Computed values

According to PET-OMat-S (machine-learned potential), intermetallic Ag<sub>4</sub>In<sub>3</sub>Sn<sub>3</sub> (P2/c) has a volume of 25 Å³/atom.
At the r²SCAN level, monoclinic HfO2 (P21/c) shows a volume of 11 Å³/atom. Experimentally, HfO2 (P21/c) has a volume of 11.53 Å³/atom (diffraction).
According to LDA, the cesium indium chromium chloride Cs<sub>2</sub>InCrCl<sub>6</sub> (Fm-3m) (remark: not the ground state) has a volume of 27 Å³/atom.
At the MACE-MPA-0 (machine-learned potential) level, the cesium rubidium lead antimonide CsRb<sub>3</sub>Pb<sub>2</sub>Sb<sub>4</sub> (Amm2) shows a volume of 46 Å³/atom.
According to r²SCAN, intermetallic RbMg<sub>2</sub>Zn<sub>2</sub>Bi<sub>3</sub> (R-3m) has a volume of 31 Å³/atom.
According to WC, AlAs (Cmcm) has a volume of 18 Å³/atom. As measured, AlAs (F-43m) has a volume of 22.67 Å³/atom (diffraction).
According to PBEsol, intermetallic PdHgIn<sub>4</sub> (Fd-3m) has a volume of 24 Å³/atom.
At the r²SCAN level, UCo5Si3 (P4/mmm) (+1.5% biaxial strain in the (001) plane) (remark: doubtful) shows a volume of 13 Å³/atom.
At the PBEsol level, intermetallic Co<sub>2</sub>PdNi<sub>3</sub> (P2/m) shows a volume of 11 Å³/atom.
At the SevenNet-l3i5 (machine-learned potential) level, intermetallic Mn<sub>5</sub>Pd (P-62m) shows a volume of 12 Å³/atom.
At the SevenNet-l3i5 (machine-learned potential) level, intermetallic FeMn<sub>4</sub>In<sub>5</sub> (P4/mmm) (remark: doubtful: it relaxed to a cell whose proportions differ from the given one's by over 8%) shows a volume of 18 Å³/atom.
According to r²SCAN, CaY2Au2AgIn3 (Amm2) has a volume of 23 Å³/atom.
At the HSE06 level, Hf3ZrNi4Ga2Sb2 (C2) shows a volume of 18 Å³/atom.
According to PBEsol, the iridium indium bismuth oxide IrIn<sub>2</sub>BiO<sub>8</sub> (Cmmm) (+0.8% biaxial strain parallel to (001)) has a volume of 13 Å³/atom.
According to HSE06, Be8CoIrAl2 (P-4m2) (at 6 GPa) has a volume of 9 Å³/atom.
According to rev-vdW-DF2, S (sulfur) (P3<sub>2</sub>21) (+3% biaxial strain parallel to (11-20)) (remark: doubtful: it relaxed to a cell whose proportions differ from the given one's by over 8%) has a volume of 25 Å³/atom. When unstrained S (Fddd) is measured, the volume is 25.78 Å³/atom (diffraction).
According to r²SCAN, LaAlP<sub>2</sub>O<sub>6</sub> (R-3m) (pressurized to 5 GPa) has a volume of 11 Å³/atom.
At the PET-OMAD-S (machine-learned potential) level, Ga<sub>5</sub>N<sub>3</sub>As<sub>2</sub> (R3m) shows a volume of 15 Å³/atom.
According to r2SCAN+D3(BJ), NbTe2 (P-6m2) (-1% uniaxial strain along [1-100]) has a volume of 26 Å³/atom. When unstrained NbTe2 (C2/m) is measured, the volume is 26.20 Å³/atom (diffraction).
At the optPBE-vdW level, TiCrMo2C2N2 (P-3m1) shows a volume of 10 Å³/atom.
According to r²SCAN, intermetallic FeCo<sub>6</sub>Ga<sub>3</sub> (P2<sub>1</sub>/m) (ε_[100] = -1.5%, uniaxial) has a volume of 11 Å³/atom.
At the PET-OMAD-S (machine-learned potential) level, the rubidium sodium copper phosphide RbNa<sub>2</sub>Cu<sub>3</sub>P<sub>2</sub> (R-3m) shows a volume of 20 Å³/atom.
At the r²SCAN level, Pb<sub>3</sub>Ge<sub>5</sub>Se<sub>2</sub>Te<sub>6</sub> (Cm) (ε_[100] = -1%, uniaxial) shows a volume of 30 Å³/atom.
According to AM05, ordered Mg<sub>0.25</sub>Hg<sub>0.75</sub>S (R3m) (+2.4% biaxial strain parallel to (0001)) has a volume of 26 Å³/atom.